Computed values

cubic NaLi3Cl4 (Pm-3m) was studied in PET-OMAD-S (machine-learned potential), where its formation energy per atom equals -1.83 eV per atom.
Within GGA-PBE, cubic aluminum phosphide (biaxially strained by +1% in the (001) plane) is found to have a mean atomic volume of 21.1 A^3/atom.
Within SCAN, hcp Y (P63/mmc) (at 2 GPa) is found to have a N(E) within ~0.2 eV of E_F of 1.827 states/eV per atom and an average v_F of 2.813 10⁵ m/s.
rhombohedral Sr2NH (strontium nitride hydride) (R-3m) was studied in vdW-DF-cx, where its computed E_g^dir equals 1.852 eV.
tetragonal TlScSe2 (I4/mcm) was studied in r²SCAN, where its formation energy per atom equals -1.28 eV per atom.
Within GGA-PBEsol, layered alpha-lithium aluminate is found to have a VRH shear modulus G of 109.5 GPa, a Young's modulus E in the Hill approximation of 263.9 GPa, an elastic stiffness constant C11 of 414.8 GPa, an elastic stiffness constant C12 of 88.65 GPa and an elastic stiffness constant C13 of 32.00 GPa.
Within Tersoff (force field), 8H-silicon carbide (initially P63mc, polymorph 2) is found to have an energy relative to the P63mc (form 1) phase of 0.00 meV per atom.
As measured, ZrOS (P213) has a = 5.696 Å and a density of 4.87 g/cm³ (cubic). cubic zirconium oxysulfide was studied in GGA-PBEsol, where its length of lattice vector a equals 5.680 Å, its crystal density equals 5.049 g/cm3 and its mean nearest-neighbour distance equals 2.242 Å.
Experimentally, CaCN2 (R-3m) at ambient pressure has a volume of 14.54 Å³/atom (diffraction). rhombohedral CaCN2 (calcium cyanamide) (R-3m) (at 8 GPa) was studied in PET-OMat-S (machine-learned potential), where its mean atomic volume equals 13.5 A^3/atom.
When SiO2 (P42/mnm) at ambient pressure is measured, the optical gap is 8.75 eV (single crystal, 290 K, optical absorption threshold). Within GGA-PBEsol, stishovite (silica) (at 4 GPa) is found to have a computed E_g^dir of 5.580 eV.
CdZnTe2 (P-4m2) was studied in GGA-PBE, where its m_e* equals 0.08 m₀.
L12 LaPd3 (ε_biax = -3.6% in the (001) plane, all other strains zero) was studied in GGA-PBEsol (remark: doubtful), where its N(E) within ~0.2 eV of E_F equals 0.233 states/eV per atom.